Calculated properties

We ran r2SCAN on Ca3In (P63/mmc) and found that its magnetic moment is 0.21 μB/atom. When cubic Tm-Mg compound Tm3Mg (Fm-3m) is calculated with PBE (remark: 4f moments left out), the magnetic moment is 0.00 μB/atom. When tetragonal MnCoIrSi (manganese cobalt iridium silicide) (I-4m2) is calculated with r2SCAN, the theoretical band gap is 0.00 eV. When monoclinic Tl4WO5 (thallium tungsten oxide) (Cc) is calculated with HSE06, the theoretical band gap is 2.84 eV. When YSbAs (P-1) is calculated with r2SCAN, the density is 6.20 g/cm³, the energy above competing phases is 310 meV/atom, the cohesive energy is 4.08 eV/atom and the states at Fermi level is 0.23 per eV per atom. We ran r2SCAN on orthorhombic Nb-Ni-Ir compound NbNiIr (Ama2) and found that its magnetic moment is 0.00 μB/atom. When rhombohedral KAgF6 (potassium silver fluoride) (R-3m) is calculated with r2SCAN, the theoretical least direct gap is 1.94 eV. When perovskite CoMgH3 (transition: Néel) is calculated with PBE+U linear response, Monte Carlo, the Néel temperature by linear response is 749 K. In experiments on As4S3 (Pnma), the volume is 26.28 Å³/atom (diffraction). When rhombohedral As4S3 (R3) is calculated with r2SCAN, the volume is 24.6 Å³/atom. When rhombohedral CrMoF6 (chromium molybdenum fluoride) (R-3) is calculated with PBE, the magnetic moment is 0.00 μB/atom. We ran r2SCAN on cubic Ba3RhI3 (barium rhodium iodide) (I4132) and found that its theoretical band gap is 1.50 eV. We ran a study of an altermagnet's splitting in HSE06 (with r²SCAN's k-mesh correction) on monoclinic FeO2H2F (Cc) and found that its mean altermagnetic splitting in HSE06 is 0.055 eV.